compound, symmetry, case, measured, method, remark, result
Ag-Co-Al compound AgCo2Al3, P4/mmm, -, -, HSE06, -, lowest q = 0 optical phonon frequency ν_opt (minus sign if imaginary) 67.01 1/cm
Ag2HfBr6, P-31m, -, -, PET-OMAD-S+D3(BJ) (machine-learned potential), -, stiffness matrix element C44 6.15 GPa; ω_max(Γ) of the simulation cell 195.9 1/cm; ν (Hill average) 0.341
potassium ruthenium fluoride (KRuF6), R-3, -, -, PBEsol, -, formation energy -2.14 eV per atom
In2Te2BrI, Cm, -, -, HSE06+D3, -, calculated E_g (direct) 2.052 eV
rubidium tin indium bromide (RbSnInBr6), P312, -, -, r2SCAN, doubtful, hole effective mass m_h* harmonically averaged over directions 6.074 mₑ
francium sodium gallium fluoride (Fr2NaGaF6), Fm-3m, -, -, r2SCAN, -, calculated bandgap energy 6.58 eV
Ge4SnSe3Te2, R3m, -, -, PBEsol, -, formation energy -0.22 eV per atom
Au-Ag-Ga compound Au2AgGa, I4/mmm, -, -, MS2, -, D(E) averaged from about 0.2 eV below to about 0.2 eV above E_F 0.344 states/eV per atom; mean Fermi speed 10.36 10⁵ m/s
VWRh6, P4/mmm, -, -, optB86b-vdW, -, cell volume per atom 13.8 Å³ per atom
AlGa3P2Sb2, Pm, -, -, PET-MAD-S 1.6 (machine-learned potential), -, G_VRH 38.79 GPa; E_VRH 96.40 GPa; ω_max(Γ) of the simulation cell 420.5 1/cm; Al2PSb–Ga2PSb mixing energy (Pmc21 endmembers as reference) 2.791 meV/atom; ν (Hill average) 0.242; estimated Vickers hardness (empirical correlation) 5.858 GPa
Ta-Fe-Ir compound TaFeIr2, I-4m2, -, -, PBEsol+SOC, not the ground state, D(E) averaged from about 0.2 eV below to about 0.2 eV above E_F 1.115 states/eV per atom; maximum atom-resolved spin moment 2.095 μ_B; largest single-atom μ_orb (magnitude) 0.125 μ_B
Mn-Fe-Ag-Al compound MnFeAgAl3, I4/mmm, -, -, PBEsol+SOC, -, net magnetic moment μ 0.38 μ_B/atom
ordered TaGe0.25Sn0.75, P-43m, -, -, r2SCAN+rVV10, doubtful, D(E) averaged from about 0.2 eV below to about 0.2 eV above E_F 0.817 states/eV per atom
La-Rh-Pt-Ga compound La2RhPtGa6, Amm2, -, -, PBEsol, -, formation energy -0.78 eV per atom
Hf-Ti-Cu compound HfTiCu, I4mm, +3% strain applied along the [100] axis, -, HSE06, -, cell volume per atom 17.3 Å³ per atom
Hg3ZnSeTe3, Pmm2, +2.4% (001) biaxial strain, -, PBEsol, -, calculated bandgap energy 0.00 eV
La2GaSi3, Pmm2, -, -, PBEsol, -, cell volume per atom 21.3 Å³ per atom
Re3Se4Te2, P-3m1, -, -, rVV10, -, D(E) averaged from about 0.2 eV below to about 0.2 eV above E_F 1.019 states/eV per atom
PbSe2, Pa-3, +1.2% biaxial strain in the (111) plane, -, GFN1-xTB (tight binding), -, cell volume per atom 27.6 Å³ per atom
Ga2Sb4N3As3, Pmm2, -, -, HSE06, -, lowest q = 0 optical phonon frequency ν_opt (minus sign if imaginary) -349.5 1/cm
ordered Mg0.2Zn0.8Te, R-3m, -, -, PBEsol, without LO-TO splitting, highest Γ-point phonon frequency 219 1/cm
ZnCd2Se3, P3m1, "-3% uniaxial strain along [0001], other dimensions held", -, HSE06, -, lowest q = 0 optical phonon frequency ν_opt (minus sign if imaginary) 22.98 1/cm
cobalt aluminum silicide (Co2AlSi2), P-3m1, -0.75% (10-10) biaxial strain, -, r2SCAN+rVV10, -, D(E) averaged from about 0.2 eV below to about 0.2 eV above E_F 0.283 states/eV per atom
hcp Ir, P63/mmc, -, -, PBEsol, without LO-TO splitting, highest Γ-point phonon frequency 206 1/cm
In4AlP2Sb3, R3m, -, -, LDA, -, cell volume per atom 29.0 Å³ per atom
AlB4N5, I-4, +1.5% (001) biaxial strain, -, r2SCAN, -, a 6.034 angstrom; c 3.758 angstrom; crystallographic density D_x 3.405 g/cm3; mean distance to the closest neighbouring atom 1.609 angstrom; shortest B–neighbor distance in the first coordination shell 1.580 angstrom; largest B–ligand distance in the first coordination shell 1.631 angstrom
Pb3Ge2Se2Te3, R3m, -, -, PET-OMAD-S (machine-learned potential), without LO-TO splitting, highest Γ-point phonon frequency 160 1/cm
indium scandium aluminum antimonide (In3ScAl2Sb6), Pmm2, -, -, HSE06, -, calculated E_g (direct) 1.204 eV; hole effective mass m_h* harmonically averaged over directions 0.263 mₑ
YSeF, P4/nmm, -, YSeF (Pnma): volume = 21.28 Å³/atom (diffraction), r2SCAN, -, cell volume per atom 17.7 Å³ per atom
PdGeTe, F-43m, -, -, RPA@r2SCAN, doubtful: it includes the strain energy of another functional's geometry, formation energy -0.15 eV per atom
yttrium platinum silicide (Y2Pt3Si), R-3m, -, -, OFR2, -, formation energy -1.14 eV per atom
HfGeO4, I4_1/amd, -, -, MACE-MPA-0+D3(BJ) (machine-learned potential), -, stiffness matrix element C44 77.38 GPa; ν (Hill average) 0.332; longitudinal sound speed in the polycrystalline material 6.506 km/s; transverse sound velocity v_t of the polycrystalline aggregate 3.265 km/s; θ_D from the mean sound velocity 480.3 K